## monoclinic Cs$_2$Ge$_2$Cl$_3$Br$_3$ (Cm)
MACE-MPA-0 (machine-learned potential) results
formation energy from the elements: -1.38 eV/atom

## M-YTaO4 (C2/c)
r2SCAN results
remark: doubtful: it includes the strain energy of another functional's geometry
formation energy from the elements: -3.56 eV/atom
experiment: formation enthalpy = -2067 kJ/mol (powder, 298 K, oxide melt solution calorimetry)

## rhombohedral CdZn$_4$S$_3$Se$_2$ (R3m)
PBEsol results
formation energy from the elements: -0.70 eV/atom

## tetragonal GaScN$_2$ (P$\bar{4}$m2)
MACE-MPA-0 (machine-learned potential) results
formation energy from the elements: -1.00 eV/atom

## orthorhombic KScSn$_2$O$_6$ (Pmm2)
MACE-MPA-0 (machine-learned potential) results
formation energy from the elements: -2.12 eV/atom

## trigonal MoSTe (P$\bar{3}$m1)
r2SCAN results
remark: doubtful: it includes the strain energy of another functional's geometry
formation energy from the elements: -0.55 eV/atom

## cubic Hf$_3$As$_4$ (I$\bar{4}$3d)
MS2 results
remark: doubtful: it includes the strain energy of another functional's geometry
formation energy from the elements: -0.86 eV/atom

## cubic CoNiO$_2$ (Fd$\bar{3}$m)
PW91 results
remark: doubtful: it includes the strain energy of another functional's geometry
formation energy from the elements: -0.55 eV/atom

## ScSbS$_3$, atomically thin sheet
PBEsol results
formation energy from the elements: -1.07 eV/atom

## orthorhombic In$_4$AlSb$_5$ (Imm2)
PET-OMAD-S (machine-learned potential) results
formation energy from the elements: -0.08 eV/atom

## Ba2SbTaO6 (P4/mmm)
PBEsol results
formation energy from the elements: -2.52 eV/atom

## Cd2SeTe (P4/mmm)
rSCAN results
remark: doubtful: it includes the strain energy of another functional's geometry
formation energy from the elements: -0.47 eV/atom

## cubic cesium monoantimonide (F$\bar{4}$3m)
revTPSS results
remark: doubtful: it includes the strain energy of another functional's geometry
formation energy from the elements: 0.73 eV/atom

## cubic BiScH$_6$ (Fm$\bar{3}$m)
PET-OMAD-S (machine-learned potential) results
formation energy from the elements: 0.25 eV/atom

## rhombohedral LuIn$_2$GaO$_6$ (R3)
SevenNet-l3i5 (machine-learned potential) results
formation energy from the elements: -2.12 eV/atom

## tetragonal Pb$_2$FeNbO$_6$ (P4/mmm)
r2SCAN results
remark: doubtful: it includes the strain energy of another functional's geometry
formation energy from the elements: -1.96 eV/atom

## cubic Na$_2$PbCuBr$_6$ (Fm$\bar{3}$m)
r2SCAN results
formation energy from the elements: -1.09 eV/atom

## orthorhombic SnSi$_3$ (Fmm2)
PBEsol results
formation energy from the elements: 0.19 eV/atom

## tetragonal Al$_3$As$_2$Sb (I$\bar{4}$m2)
r2SCAN+D3(BJ) results
remark: doubtful: it includes the strain energy of another functional's geometry
formation energy from the elements: -0.45 eV/atom

## cubic MgNbO$_3$ (Pm$\bar{3}$m)
PBE results
formation energy from the elements: -2.13 eV/atom

## SiGe2 (P-3m1)
PBEsol results
formation energy from the elements: 0.01 eV/atom

## cubic TaIr$_2$Ag (Fm$\bar{3}$m)
PET-OMat-S (machine-learned potential) results
formation energy from the elements: -0.17 eV/atom

## MoVTe4 (P-6m2)
LDA results
remark: doubtful: it includes the strain energy of another functional's geometry
formation energy from the elements: -0.29 eV/atom

## tetragonal Cs$_2$LiBiCl$_6$ (P4/mmm)
revPBE results
remark: doubtful: it includes the strain energy of another functional's geometry
formation energy from the elements: -1.49 eV/atom